cubic Sn (elemental tin) (space group Ia-3) by GGA-PBEsol → V/N 31.4 Å³ per atom; vs observed: Sn (I41/amd): volume = 27.06 Å³/atom (298 K, diffraction)
MoO2 (molybdenum(IV) oxide), ultrathin sheet by GGA-PBEsol → ionization energy 6.66 eV
LaOBiS2 (space group P4/nmm), +1.5% uniaxial strain along [110], other dimensions held by PBE+rVV10L → calculated direct gap Eg,dir 0.887 eV; vs observed: unstrained LaOBiS2 (tetragonal layered, CeOBiS2 type, P4/nmm): band gap = 1.0 eV (powder, diffuse reflectance)
trigonal Ga4N3As (space group P3m1), -1.5% uniaxial deformation along [1-100] by GFN1-xTB (tight binding) → V/N 15.5 Å³ per atom
Y2AgCuCl8 (space group P-4) by SevenNet-l3i5 (machine-learned potential) → lowest zone-center optical phonon frequency (negative if imaginary) 32.00 1/cm
tetragonal LaNbO4 (lanthanum orthoniobate) (space group P-4m2), at p = 6 GPa by GGA-PBEsol → V/N 11.9 Å³ per atom; vs observed: LaNbO4 (C2/c) at ambient pressure: volume = 13.95 Å³/atom (diffraction)
monoclinic ordered SnTe1.5S0.5 (space group Cm) by LAK → density of states within about 0.4 eV of the Fermi energy 0.266 states/eV per atom
orthorhombic GaIn2P3 (space group Imm2) by PBE+D3(BJ) (remark: doubtful: it includes the strain energy of another functional's geometry) → ΔHf -0.26 eV atom⁻¹
trigonal Mo2WN3 (space group P-3m1) by PET-MAD-S 1.6 (machine-learned potential) → G_VRH 176.7 GPa, Young's modulus (Voigt–Reuss–Hill average) 444.9 GPa, energy relative to the ordered P-6m2 structure -3.530 meV per atom, Poisson's ratio (Voigt–Reuss–Hill average) 0.259, longitudinal sound velocity vl (polycrystalline) 6.850 km s⁻¹, vt (polycrystal) 3.906 km s⁻¹
monoclinic GeBiGaTe4 (space group P2) by PET-OMAD-S (machine-learned potential) → lowest zone-center optical phonon frequency (negative if imaginary) 16.05 1/cm
trigonal GaCuSeTe (space group P3m1) by LDA → density of states within about 0.2 eV of the Fermi energy 0.539 states/eV per atom
trigonal YLuO3 (space group P3m1) by AM05 → electron effective mass 0.46 m_0